First-principles data

Within HSE06 hybrid DFT, Ga<sub>2</sub>Se<sub>2</sub>Te in No. 71 (remark: doubtful) is found to have an electronic density of states near the Fermi level (within about 0.2 eV) of 0.170 states/eV per atom. Within HSE06 hybrid DFT, ZrNiAgAl in No. 164 is found to have a K<sub>0</sub> of 133 GPa. barium aluminate (BaAl<sub>2</sub>O<sub>4</sub>) in No. 40 was studied in DFT (PBEsol), where its theoretical energy band gap equals 3.9 eV. In the lab, BaAl2O4 (P63) shows an optical gap of 6.5 eV (roughly, at 10 K, by ultraviolet excitation spectroscopy, on a powder). Hg<sub>2</sub>CdZnO<sub>4</sub> in No. 121 was studied in PET-OMat-S (machine-learned potential) (remark: doubtful: the cell is unstable against strain in DFT), where its K<sub>0</sub> equals 92 GPa. BaRuAs in No. 129 (biaxial ε<sub>∥</sub> = +1%, (001) plane) was studied in DFT (PBEsol) (remark: without LO-TO splitting), where its highest Γ-point phonon frequency equals 264 cm-1. Within M05-2X, MgZnHg2SeTe3 in Pmm2 is found to have a theoretical energy band gap of 3.4 eV. L12 yttrium trialuminide was studied in WC, where its electronic density of states near the Fermi level (within about 0.2 eV) equals 0.316 states/eV per atom and its mean carrier speed at the Fermi energy equals 7.880 10⁵ m/s. Within DFT-LDA, rhombohedral Bi2Se3 in R-3m (-1.5% uniaxial strain along [0001]) (remark: without LO-TO splitting) is found to have a highest Γ-point phonon frequency of 180 cm-1. When unstrained Bi2Se3 (R-3m) is measured, the highest zone-centre phonon is 174.5 cm⁻¹ (single crystal, Raman scattering). Within r2SCAN meta-GGA, BeCdZn<sub>2</sub>S<sub>4</sub> in No. 160 (biaxial ε<sub>∥</sub> = +3%, (0001) plane) is found to have a theoretical energy band gap of 2.3 eV. MoWS6 in P4cc was studied in rVV10, where its hole eff. mass (directional harmonic avg.) equals 1.205 m_e, its Voigt–Reuss–Hill shear modulus equals 16.37 GPa, its Young's modulus (Voigt–Reuss–Hill average) equals 42.67 GPa, its highest Γ-point phonon frequency of the simulation cell equals 533.4 cm-1 and its Hill-averaged Poisson ratio equals 0.303. CaIrAl3 in I4mm was studied in DFT-LDA, where its theoretical energy band gap equals 0.0 eV. Within r2SCAN meta-GGA, ZrNbNiSi3 in Amm2 is found to have an electronic density of states near the Fermi level (within about 0.2 eV) of 0.492 states/eV per atom.